[MACE-MPA-0 (machine-learned potential)] Ir6PtNi (P-6m2): atomic volume = 14.3 A^3/atom
[PBEsol] Hf3Ti2MoN6 (Pm), -2.4% (010) biaxial strain: atomic volume = 10.1 A^3/atom
[Stillinger-Weber (force field)] Hg6SeTe5 (P3m1): atomic volume = 32.7 A^3/atom
[LDA] aluminium antimonide (AlSb): atomic volume = 28.4 A^3/atom; vs experiment: volume 28.86 Å³/atom (diffraction)
[PET-OMAD-S (machine-learned potential)] Zr2Ti4NbN7 (R-3m): atomic volume = 10.2 A^3/atom
[SevenNet-l3i5 (machine-learned potential)] LiCuGa2Se4 (I-4): atomic volume = 23.2 A^3/atom
[PET-MAD-S 1.6 (machine-learned potential)] Ga6P5As (P3m1): atomic volume = 20.6 A^3/atom
[PBE+D3(BJ)] Pb2CaI6 (P3m1), +0.75% (0001) biaxial strain: atomic volume = 41.3 A^3/atom
[LDA] WMo (Cmmm): atomic volume = 15.3 A^3/atom
[PET-OMAD-S (machine-learned potential)] Cd2SeTe (P3m1): atomic volume = 31.1 A^3/atom
[PET-OMAD-S+D3(BJ) (machine-learned potential)] arsenious oxide (As2O3) (Pccn): atomic volume = 14.2 A^3/atom; vs experiment: As2O3 (P21/c): volume 15.41 Å³/atom (diffraction)
[SevenNet-0 (machine-learned potential)] hafnium germanate (HfGeO4) (Cmmm), +1% (001) biaxial strain: atomic volume = 11.3 A^3/atom; vs experiment: unstrained HfGeO4 (I41/a): volume 10.34 Å³/atom (diffraction)
[modified Tersoff (force field)] elemental silicon (Si) (C2/m), +1.6% (001) biaxial strain: atomic volume = 21.4 A^3/atom; vs experiment: unstrained Si (Fd-3m): volume 20.02 Å³/atom (diffraction)
[PBE] Al2InGaO6 (P-6m2): atomic volume = 11.2 A^3/atom
[PBEsol] ZrGe3Si2N8 (C2): atomic volume = 11.2 A^3/atom
[PBE] Hf3Nb4 (Fmm2), -1.5% uniaxial strain along [010]: atomic volume = 19.7 A^3/atom
[r2SCAN] rock-salt indium mononitride: atomic volume = 12.6 A^3/atom; vs experiment: InN (P63mc): volume 15.39 Å³/atom (diffraction)
[PET-MAD-S 1.6 (machine-learned potential)] Pb2SnNb3O9 (P4/mmm): atomic volume = 13.2 A^3/atom
[PBE] Mn2Ag4GaSn (R-3m): atomic volume = 17.7 A^3/atom
[PBEsol] MgZrN2 (R-3m): atomic volume = 11.3 A^3/atom
[MACE-MPA-0 (machine-learned potential)] YIn4N5 (C2/m): atomic volume = 13.4 A^3/atom
[PBEsol] zinc metasilicate (ZnSiO3) (Pnma): atomic volume = 8.4 A^3/atom; vs experiment: ZnSiO3 (C2/c): volume 11.05 Å³/atom (diffraction)
[PBEsol] Ru2PtNi (Pmmm): atomic volume = 13.1 A^3/atom
[MACE-MPA-0 (machine-learned potential)] Si4GeC3 (Cm), uniaxial [010] strain of -0.75%: atomic volume = 12.9 A^3/atom